Computed values

V_I (q = 0) in trigonal Ca2I6Pb in P-31m, No. 162 (simulation box of 27 atoms) was studied in rVV10, where its cell spin magnetic moment equals 1 μ_B and its largest on-site spin moment equals 0.309 μ_B.

Si_Ga (site 3 of 3) in orthorhombic Al2As7Ga5 in Imm2, No. 44 (sublattice concentration 1/10) was studied in r²SCAN, where its a-axis lattice constant equals 4.053 Å, its length of lattice vector b equals 28.05 Å, its c equals 5.630 Å, its average distance from the dopant site to its 4 nearest neighbors equals 2.402 Å and its lattice volume change on a per-atom basis equals 0.310 %.

Within HSEsol+SOC, a (001)-oriented surface of tetragonal Au2Cu in I4/mmm, No. 139 (11.4 Å thick) (remark: doubtful) is found to have an electronic density of states near the Fermi level (within about 0.2 eV) of 0.242 states/eV per atom.

Within r²SCAN, a (110)-oriented surface of tetragonal AgSc4Zn5 in P4/mmm, No. 123 (6.9 Å thick) is found to have an electronic density of states near the Fermi level (within about 0.2 eV) of 0.831 states/eV per atom.

Within r²SCAN, a two-dimensional crystal of monoclinic CrPS3Te in C2/m, No. 12 (2-layer) is found to have a largest on-site spin moment of 2.891 μ_B.

Within GGA-PBEsol, a (111)-oriented surface of cubic I6Rb2Ru in Fm-3m, No. 225 (19.1 Å thick) is found to have a net magnetization of 0.2 Bohr magnetons per atom.

The (001) surface of ZrPdIn2 in Cmcm (10.4 Å film) was studied in HSE, where its calculated energy gap equals 0.0 eV.

Within HSE, MgPt3 in Cmmm is found to have a formation enthalpy of -0.6 eV per atom. As measured, MgPt3 (Pm-3m) has a formation enthalpy of -178 kJ/mol (powder, 298 K, solution calorimetry in tin).

A (11-20)-oriented surface of trigonal CN2NbZr2 in P-3m1, No. 164 (9.6 Å thick) was studied in HSE (remark: doubtful: it includes the strain energy of another functional's geometry), where its specific surface energy equals 2.7 J/m2.

A (11-20)-oriented surface of trigonal AsI6MnTl in P312, No. 149 (14.6 Å thick) was studied in HSE, where its largest on-site spin moment equals 4.499 μ_B.

Within LDA, Sc_Ta in tetragonal nickel tantalate in P4_2/mnm, No. 136 (sublattice concentration 1/8) is found to have a cell spin magnetic moment of 6.003 μ_B and a largest on-site spin moment of 1.494 μ_B.

Y_Sr in rhombohedral B2Ba2O6Sr in R-3m, No. 166 (sublattice concentration 1/4) was studied in HSE (remark: doubtful), where its cell spin magnetic moment equals 0.000 μ_B and its largest on-site spin moment equals 0.000 μ_B.

Mn substituting for Fe in AgFeS2O8 in C2/m (1 in 4) was studied in GGA-PBEsol (remark: not the ground state; doubtful: the moment doesn't fit the electron count, so bands are partly filled on this k-mesh), where its cell spin magnetic moment equals 18.76 μ_B and its largest on-site spin moment equals 3.879 μ_B.

A (010)-oriented surface of orthorhombic MgPd6Zn5 in Cmmm, No. 65 (6.1 Å thick) was studied in PET-OMAD-S (machine-learned potential), where its specific surface energy equals 1.5 J/m2.

H_i (q = 0) in triclinic AgCN4H4 in P-1, No. 2 (simulation box of 40 atoms) was studied in r2SCAN+D3(BJ), where its maximum host-atom displacement equals 0.502 Å.

Within r2SCAN+D3(BJ)-ATM, Al_Si in monoclinic Mg4O8SiTi in C2/m, No. 12 (sublattice concentration 1/4) is found to have a cell spin magnetic moment of 1 μ_B and a largest on-site spin moment of 0.095 μ_B.

A (010)-oriented surface of monoclinic Li3Ni2O6Sb in C2/m, No. 12 (4.5 Å thick) was studied in r2SCAN+SOC, where its IP equals 5.2 eV.

Within LDA, trigonal Hf3S2SeTe3 in P31m, No. 157 is found to have a calculated ε(lowest unoccupied) − ε(highest occupied) of 0.000 eV.

The (110) surface of SnSi3C2Ge2 in Fmm2 (9.8 Å film) was studied in GGA-PBEsol, where its IP equals 4.6 eV.

orthorhombic Ag2Ba5Sn in Fmmm, No. 69 was studied in r²SCAN, where its a-axis lattice constant equals 12.79 Å, its length of lattice vector b equals 12.82 Å and its c equals 16.04 Å.

Within MS-PBEl, rhombohedral AgCo3Cu3 in R3m, No. 160 (remark: doubtful: it includes the strain energy of another functional's geometry) is found to have a formation enthalpy of 0.1 eV per atom.

The (001) surface of TiW2 in I4/mmm (9.5 Å film) was studied in HSE12s, where its vacuum work function equals 4.0 eV.

Ag2AuSn4 in C2/m was studied in PET-MAD-S 1.6 (machine-learned potential), where its V/N equals 24 Å^3/atom.

Within r²SCAN, V_Cd (q = 0) (site 1 of 2) in monoclinic Cd2PbSe3 in C2/c, No. 15 (36-atom supercell, referenced to the pure elements) is found to have a formation energy of 2.1 eV.